{"compound": "ZrAuGe2", "space_group": "C2/m, monoclinic", "system": "substitutional cadmium impurity at the gold site, 1 in 8", "method": "DFT-r2SCAN", "lattice parameter a [Å]": 5.516, "b [Å]": 5.517, "length of lattice vector c [Å]": 9.961, "mean distance between the dopant and its 8 nearest neighbours [Å]": 2.787, "relative variation of the volume per atom [%]": 0.505}
{"compound": "Ba6IrPt2", "space_group": "R-3", "system": "Co substituting for Ir, 1 in 4", "method": "DFT-r2SCAN", "lattice parameter a [Å]": 7.857, "length of lattice vector c [Å]": 22.34, "mean distance between the dopant and its 6 nearest neighbours [Å]": 3.074, "relative variation of the volume per atom [%]": -0.438}
{"compound": "Ga2GeTe(110) surface", "space_group": "I-42d, tetragonal", "system": "4.2 Å film", "method": "PET-MAD-S 1.6 (machine-learned potential)", "γ_surf [J/m²]": 0.53}
{"compound": "ordered Sn0.0625Si0.9375", "space_group": "P3m1, trigonal", "system": "neutral vacant silicon site (site 5 of 15), 64-atom cell, Si-rich", "method": "DFT-r2SCAN", "remark": "doubtful: the cell, or its vacuum, may be too small for this result", "formation energy E_f [eV]": 2.92}
{"compound": "La2CuSbS5", "space_group": "Ima2, orthorhombic", "system": "substitutional bismuth impurity at the antimony site, 1 in 4", "method": "HSEsol", "computed widest gap in the density of states around E_F [eV]": 2.268, "computed energy gap between occupied and unoccupied states [eV]": 2.268, "measured": "undoped La2CuSbS5 (Ima2): band gap = 2.06 eV"}
{"compound": "Ru2Rh3CoAl6", "space_group": "I4/mmm, tetragonal", "system": "neutral vacant rhodium site (8-fold site), 24-atom cell, from the pure elements", "method": "r2SCAN+rVV10", "formation energy E_f [eV]": 2.99}
{"compound": "Ti3Co8Al", "space_group": "Pmmm", "method": "SOGGA", "total magnetic moment per atom [Bohr magnetons per atom]": 0.10}
{"compound": "ordered Cd0.5Mg0.125Zn0.375S0.25Te0.75", "space_group": "Cm, monoclinic", "method": "PET-OMat-S (machine-learned potential)", "G_H [GPa]": 15.48, "modulus of elasticity (Hill average) [GPa]": 41.10, "highest Gamma-point phonon wavenumber of the calculated cell [1/cm]": 267.9, "E_mix (ref. Cd2Zn2STe3 and Cd2Mg2STe3, both P3m1) [meV atom⁻¹]": -20.17, "ν_VRH": 0.327, "polycrystalline longitudinal elastic wave velocity v_l [km/s]": 3.456}
{"compound": "Sc3Fe2Cu", "space_group": "P4/mmm, tetragonal", "method": "DFT (LDA)", "remark": "doubtful: the average over energy may be far from the value at the Fermi level itself, and can even change the other way", "electronic density of states near the Fermi level (within about 0.4 eV) [states/eV per atom]": 1.115}
{"compound": "monoclinic gallium telluride", "space_group": "C2/m, monoclinic", "system": "substitutional indium impurity at the tellurium site (site 3 of 3), 1 in 18", "method": "r2SCAN+D3(BJ)", "computed energy gap between occupied and unoccupied states [eV]": 0.000}
{"compound": "Ni2SiO4", "space_group": "Fd-3m", "system": "B substituting for Ni, 1 in 8", "method": "HISS", "computed widest gap in the density of states around E_F [eV]": 2.547, "computed energy gap between occupied and unoccupied states [eV]": 1.975, "net spin magnetic moment per cell [μB]": 13, "largest local magnetic moment (spin contribution) [μB]": 1.770}
{"compound": "PdPS (palladium phosphide sulfide)", "space_group": "P2_13, cubic", "method": "PET-OMat-S (machine-learned potential)", "volume [Å³ per atom]": 16.9}